DFT results

Crystal  Space group  System  Functional  Remark  Volume [A^3/atom]  observed
BaSr₂Tl₃S₃Cl₃  Cm  -  r2SCAN  -  32  -
MoO₂  Fm3̄m  -  PBEsol  -  10  MoO2 (P21/c): volume 10.96 Å³/atom (diffraction)
Al₂SeSI₂  P1̄  -  rVV10  doubtful: it relaxed to a cell whose proportions differ from the given one's by over 8%  31  -
Al₂O₃  R3m  -1.5% isotropic strain within the (0001) plane  PET-MAD-S 1.6 (machine-learned potential)  -  9  unstrained Al2O3 (R-3c): volume 8.47 Å³/atom (diffraction)
In₆NP₄As  R3  -2% isotropic strain within the (0001) plane  r2SCAN  -  23  -
Ga₅P₃Sb₂  I4̄m2  -  PET-OMAD-S (machine-learned potential)  -  23  -
FeO  Cmcm  -  r2SCAN  doubtful: the cell's symmetry or starting geometry may have kept it from a lower structure  11  FeO (R-3m): volume 10.07 Å³/atom (8 K, diffraction)
Sn₂C₃  I4̄m2  -  TM  -  14  -
NbPtMo₂S₈  P6̄m2  -  rVV10  -  19  -
CuAl₂AsS₂  I4̄m2  -  PET-OMat-S (machine-learned potential)  -  20  -
PInO₃  Cmc2₁  -  PBEsol  -  13  -
AlMo₅  Cmmm  -  HSE06  -  15  -
CuSb₂  Pnnm  -  SevenNet-0 (machine-learned potential)  doubtful: it relaxed to a cell whose proportions differ from the given one's by over 8%  23  -
MnNi₅P  P4/mmm  -  r2SCAN  -  11  -
InGaNAs  R3m  -2% biaxial strain in the (0001) plane  LDA  -  18  -
CaAg₂O₄  I4₁/a  -  r2SCAN  -  13  -
In₂Ga₂STe₃  P3m1  +1.5% isotropic strain within the (0001) plane  r²SCAN+D3(BJ)  -  31  -
ZnSiO₃  R3c  -  r2SCAN  -  8  ZnSiO3 (C2/c): volume 11.05 Å³/atom (diffraction)
Ti₂Mo₂C₃  C2/m  +2.25% isotropic strain within the (001) plane  HSE06  -  11  -
LaAgW₂O₈  I4̄  -  r²SCAN+rVV10  -  14  -
MoTi₃Si₄  Pmm2  -  r2SCAN  -  15  -
SrRuPb₂O₆  R3̄  -  HSE06  -  15  -
YZrZnCd  I4/mmm  -  HSE06  -  22  -
CsRbPtH2  R3m  -  WC  -  29  -
MgZn₃STe₃  R3m  -  PET-MAD-S 1.6 (machine-learned potential)  -  27  -
KGaGe  P6₃/mmc  -  HSE06  -  29  -
KNa2CaH5  Immm  -  AM05  -  17  -
Y6C2NO3  C2/m  -  r²SCAN-L  -  15  -
Mg₅STe₄  R3m  -  PET-MAD-S 1.6 (machine-learned potential)  -  31  -
AgCu2InS4  I-42m  -  BEEF-vdW  -  22  -
Sn3Ge5  P-4m2  -  GFN1-xTB (tight binding)  -  27  -
BaNiSn₃  I4mm  -  PET-OMat-S (machine-learned potential)  -  26  -